Computed values

With PBE+D3, we obtain for a neutral In interstitial in In2Al5AsSb6 (P1) (28-atom cell, from the pure elements) (remark: doubtful: it includes the strain energy of another functional's geometry) a formation energy of 2.16 eV. With HSE06@PBE, we obtain for the (010) disilicon dinitride oxide surface (Cmc2_1, No. 36) (11.1 Å film) a computed smallest direct gap of 4.759 eV. Calculations on the (010) orthorhombic magnesium silicon nitride surface (Pna2_1, No. 33) (6.5 Å film) with HSE06@PBE yield a computed band gap of 3.90 eV. Experiment gives bulk MgSiN2 (wurtzite-type superstructure, orthorhombic, Pna21) a band gap of 5.6 eV (powder, X-ray absorption and emission spectroscopy). Calculations on a free-standing 2D crystal of ordered ZrTe0.5Se1.5 with HSE06 (remark: doubtful: the step to a band edge, which was taken from another method's bands, may not hold here) yield an electron affinity of 4.94 eV.